Calculated properties

r²SCAN predicts that a (011̄8) slab of K₃Mn₂O₈ in R3̄m has a work function of 4.81 eV.
r²SCAN predicts that Sr2PtGa3 in P-6m2 has an average formation energy E_f for a vacancy set of 1.39 eV.
r²SCAN gives Er2Pd3In in P-3m1 a modulus of rigidity of 29 GPa and a modulus of elasticity in tension of 79 GPa.
r2SCAN+rVV10 gives BaGeS₃ in P2₁/c a magnetization M of 0.00 Bohr magnetons per atom.
HSE predicts that K₂(NO₂)(NO₃) in P1̄ has a calculated band-gap energy of 4.38 eV.
r2SCAN+rVV10 gives a (111̄) slab of In₅Sn₂Bi₅ in C2/m a specific surface energy of 0.42 J/m².
r²SCAN predicts that a (010) slab of ScNiGa₂ in Cmcm (no spin) has a specific surface energy of 1.46 J/m².
BEEF-vdW, on RPBE's structures gives the (100) surface of Zr2IrZn in P21/m (slab: large) a BEEF-vdW hydrogen adsorption energy E_ads of -0.60 eV.
r²SCAN predicts that a (103) slab of Sc₂Ni₃P₄ in P4̄m2 (remark: on the NiP side of (103), next to Sc) has a r2SCAN H₂* dissociation barrier of 0.36 eV, a DFT-r2SCAN reaction barrier for H₂ dissociation starting from the free molecule and clean surface of 0.05 eV and an energy of the H₂ dissociation transition state with the r2SCAN functional of 0.05 eV.
r2SCAN+rVV10 predicts that Y₅SnTe₅ in C2/m has a ΔEf of -1.56 eV per atom.
r²SCAN gives Au₂GaTe₃ in Cc an atomic volume of 30.0 Å3/atom.
r²SCAN gives a (310) slab of Sc₃HfTa₂N₆ in Cmcm a work function of 3.24 eV.
r²SCAN gives PbB₄O₇ (lead tetraborate) in Pmn2₁ an atomic volume of 8.6 Å3/atom. In experiments on it, the volume is 8.58 Å³/atom (293 K, diffraction).
r²SCAN gives Ba₂Mg₁₆In in R3m a density of 2.58 g/cm3, a ΔE vs. competing phases of 7 meV/atom, an E_coh of 1.88 eV per atom and an electronic DOS g(EF) of 0.45 per eV per atom.
HSE06+D3 gives Li2ZrI6 in R-3 an atomic volume of 31.5 Å3/atom.
r²SCAN predicts that Sr₄ZnO₅ in I4 has a magnetization M of 0.00 Bohr magnetons per atom.
r²SCAN predicts that Au8In2Al in Immm has a bulk modulus of 81 GPa.
the study of adsorption in HSE06+D4 (starting from r2SCAN's structures) gives a (100) slab of rock salt barium oxide a HSE06+D4 adsorption energy of fluorine of 0.575 eV.
DD-RSH-CAM with spin-orbit coupling predicts that wurtzite zinc sulfide has a calculated band-gap energy of 4.12 eV. When ZnS (P63mc) is measured, the band gap is 3.91 eV (2H, 2 K, gap at Gamma).
r²SCAN gives Ba₂Cu₂HfSe₅ in C2/m a density of 6.45 g/cm3, a ΔE vs. competing phases of -3 meV/atom and an E_coh of 4.59 eV per atom.
r2SCAN+U gives angelellite (Fe₄O₃(AsO₄)₂) in P1̄ a modulus of rigidity of 66 GPa and a modulus of elasticity in tension of 169 GPa.
r²SCAN predicts that ordered Ba₀.₇₅Sr₀.₂₅Ag in Pm has a magnetization M of 0.00 Bohr magnetons per atom.
r²SCAN predicts that a (111) slab of CePt₃B in P4mm has a specific surface energy of 1.30 J/m².
r²SCAN predicts that a (001) slab of TiNbSbO₆ in Cc has a specific surface energy of 0.93 J/m².